Computed values

With r2SCAN, we obtain for trigonal Ti2Si2WC5 [P3m1, no. 156] a DOS within ~0.2 eV of E_F of 0.350 states/eV per atom.
With rVV10, we obtain for orthorhombic GeSeTe [Immm, no. 71] a DOS within ~0.2 eV of E_F of 0.341 states/eV per atom, an arithmetic mean of the Voigt and Reuss shear moduli of 6.39 GPa, an aggregate Young's modulus Y (VRH) of 17.88 GPa and a ν (Hill average) of 0.398.
Calculations on rhombohedral Sr2CuO2I [R-3m, no. 166] with HSE06 yield an a of 4.087 Å, a c-axis length of 29.97 Å, a mass per unit volume of 4.570 g cm⁻³, a mean nearest-neighbour (NN) spacing of 2.298 Å, a shortest Sr nearest-neighbour distance of 2.444 Å and a longest Sr–neighbour distance in the first coordination sphere of 2.444 Å.
With r2SCAN, we obtain for CdScPdNi [F-43m] a mean atomic volume of 16 Å^3/atom.
Calculations on orthorhombic K2Cu2STe [Amm2, no. 38] with HSE06 yield a formation enthalpy of -0.8 eV per atom.
Calculations on USb2 [P4/nmm] with HSE12 (remark: not the ground state) yield a computed energy band gap of 0.0 eV. As measured, it has a band gap of 0 eV (a metal, no gap).
Calculations on Ru3Al2B2 [Cmmm] with PBEsol yield a formation enthalpy of -0.5 eV per atom.
Calculations on rhombohedral In4PSb3 [R3m, no. 160] (-2.25% strain along the [0001] axis, no transverse cell relaxation) with LDA yield a DOS within ~0.2 eV of E_F of 0.057 states/eV per atom.
With HSE06, we obtain for rutile-type ZrO2 a mean atomic volume of 13 Å^3/atom. Measurements on ZrO2 (P21/c) find a volume of 11.72 Å³/atom (diffraction).
With r2SCAN, we obtain for orthorhombic TiNb5NiPt [Pmm2, no. 25] a computed energy band gap of 0.0 eV.
Calculations on cubic Ba2RuFeO6 [Fm-3m, no. 225] with r2SCAN yield a mean atomic volume of 13 Å^3/atom.
With HSE12, we obtain for tetragonal BaMn2Sn2 [I4/mmm, no. 139] a magnetization M of 0.0 μB/atom.
Calculations on orthorhombic NbW2Ge2Si4 [Fmm2, no. 42] (under uniaxial strain of -1.5% in the [010] direction) with r2SCAN yield a longest Si–neighbour distance in the first coordination sphere of 2.708 Å and a ⟨ε_⊥⟩ of 0.295 %.
Calculations on L21 ZrPd2In with PBEsol yield a mean atomic volume of 17 Å^3/atom.
Calculations on Cu4CoAl5 [P4/mmm] with r2SCAN yield a DOS within ~0.2 eV of E_F of 0.216 states/eV per atom, a spin polarization near E_F of 4.12 % and a max. atomic spin moment m_s of 0.869 Bohr magnetons.
Calculations on monoclinic BiO2 [C2/c, no. 15] (+1% (001) biaxial strain) with evGW0@r2SCAN yield a computed direct band gap of 2.465 eV. In the lab, unstrained BiO2 (monoclinic, C2/c) shows an optical gap of 2.0 eV (powder, UV-Vis diffuse reflectance).